Computed values

Crystal  Space group  System  Functional  Remark  Magnetic moment [μB per atom]  experiment
NiFeB2  Amm2, no. 38  -  BLYP  -  0.21  -
VSe2  P-3m1, no. 164  -  vdW-DF-cx  not the ground state  0.00  -
NiFe2  P-3m1, no. 164  (10-10) surface, 14.0 Å film  GGA-PBE  -  2.02  -
NiNbO4  P2/c  (001) surface, 5.0 Å film  optB88-vdW  -  0.17  -
Ni  -  -  revPBE  -  0.62  saturation moment per atom = 0.605 μB
Cu2Co  C2/m, no. 12  -  r²SCAN  -  0.60  -
Fe2O3  R-3c, no. 167  (0001) surface, 4.4 Å film  GGA-PBE  doubtful  0.22  -
SnVNb2O8  Imm2, no. 44  -  LAK  -  0.24  -
hexagonal MnNiGe  P63/mmc  (11-20) surface, 8.2 Å film  DFT-LDA  -  1.04  -
CuCo3  I4/mmm, no. 139  (100) surface, 3.5 Å film  revPBE  -  1.35  -
ZnNiMn2  P4/mmm, no. 123  (110) surface, 4.1 Å film  GGA-PBEsol  -  2.11  -
MnP-type CoAs  -  (010) surface, 7.0 Å film  DFT-LDA  -  0.00  -
L21 Ni2MnSb  -  -  r²SCAN  -  1.05  saturation moment per atom = 0.925 μB (low-temperature magnetization)
FePtNi  P3m1  (11-20) surface, 4.0 Å film  GGA-PBE  -  1.38  -
InMnNi2  Fm-3m, no. 225  -  AM05  -  1.06  saturation moment per atom = 1.11 μB (L2_1)
Ti3CrCN3  Cm  -  GGA-PBEsol  -  0.19  -
AlCuCo  F-43m, no. 216  (110) surface, 9.8 Å film  GGA-PBE  -  0.32  -
L12 Pt3Mn  -  (111) surface, 4.5 Å film  r2SCAN+rVV10  -  1.27  -
1T-MnLi2O2  -  (0001) surface, 5.2 Å film  GGA-PBEsol  -  1.00  -
Ga2MnTi  Pmmm, no. 47  (110) surface, 8.8 Å film  GGA-PBE  doubtful  0.54  -
FeTe2  -  (010) film, about 9 Å thick, with S for the outermost Te  GGA-PBE  -  0.05  -
Zr2Ti2VN5  Immm  (010) surface, 8.8 Å film  GGA-PBE  not the ground state  0.15  -
VHfTe4  P2/m, no. 10  -  rev-vdW-DF2  -  0.23  -
Fe2AlGaF10  C2/m  -  r²SCAN  -  0.57  -